Computed values

At the HSE06 level, CdIn2GeSbAs3 [Cm] (uniaxial strain ε = -1.5% along [010]) shows a theoretical smallest direct gap of 0.300 eV. According to HSEsol, MgCd3Zn2Se6 [P3m1] has a theoretical smallest direct gap of 1.705 eV. According to PBEsol, AlGeP [P3m1] has a theoretical smallest direct gap of 1.004 eV. According to LDA, TlHF2 [R-3m] (uniaxial strain ε = +1% along [0001]) has a theoretical smallest direct gap of 4.321 eV. At the DD-PBE0 level, CdBe2S2Se [C222] shows a theoretical smallest direct gap of 2.652 eV. At the r2SCAN level, HgAl2Se2Te2 [C2] shows a theoretical smallest direct gap of 1.511 eV. Measurements on unstrained LiO (P63/mmc) find an optical gap of 3.0 eV (powder, 295 K, UV/Vis diffuse reflectance). At the HSE06 level, lithium peroxide [P-62m] (uniaxial strain ε = +1% along [1-100]) shows a theoretical smallest direct gap of 5.100 eV. At the HSE06 level, SnBiO2I [I4mm] shows a theoretical smallest direct gap of 2.678 eV and a hole mass (harmonic mean over directions) of 1.123 m_e.